DFT results

GGA-PBEsol predicts that BiTiF6 (R-3, #148) has an average volume per atom of 16 Å3/atom.
GGA-PBEsol predicts that MgCuZn2O4 (I-42m) (at 6 GPa) has an average volume per atom of 11 Å3/atom.
GGA-PBEsol gives Ba3Ag3Cd2GaGe6 (F222, #22) an average volume per atom of 23 Å3/atom.
GGA-PBEsol gives Sn5S2SeTe2 (R-3m, #166) an average volume per atom of 27 Å3/atom.
GGA-PBEsol predicts that Ni7AuIn4 (P-6m2, #187) has an average volume per atom of 14 Å3/atom.
rev-vdW-DF2 gives C3ClN (P21/m) (at 3 GPa) an average volume per atom of 14 Å3/atom.
r²SCAN predicts that Cr3Pd (Pm-3n) has an average volume per atom of 12 Å3/atom.
DFT-LDA predicts that In3Ga4AlAs8 (Pm, #6) has an average volume per atom of 24 Å3/atom.
GGA-PBEsol predicts that Ba2SO (Pnnm, #58) has an average volume per atom of 27 Å3/atom.
MACE-MPA-0 (machine-learned potential) predicts that Re3Pb (P4mm, #99) has an average volume per atom of 18 Å3/atom.
EAM (force field) gives PtAg3Cu4 (Pmm2, #25) ((010) plane strained biaxially by -0.75%) an average volume per atom of 14 Å3/atom.
PET-OMat-S (machine-learned potential) gives Ag3AlGa2S6 (P31c, #159) (uniaxial strain ε = +2.4% along [11-20]) an average volume per atom of 19 Å3/atom.
r2SCAN+D3(BJ) predicts that Sn3S2Te4 (P3m1) (+3% uniaxial strain along [11-20]) has an average volume per atom of 29 Å3/atom.
GGA-PBEsol predicts that Mg3Pb4S3Se4 (R3m, #160) has an average volume per atom of 24 Å3/atom.
revTPSS gives L12 Fe3Ga (Pm-3m, #221) an average volume per atom of 12 Å3/atom. In experiments on it, the volume is 12.45 Å³/atom (diffraction).
HSE12s gives Zr5Zn4Al (P4/mmm, #123) (remark: doubtful: it relaxed to a cell whose proportions differ from the given one's by over 8%) an average volume per atom of 19 Å3/atom.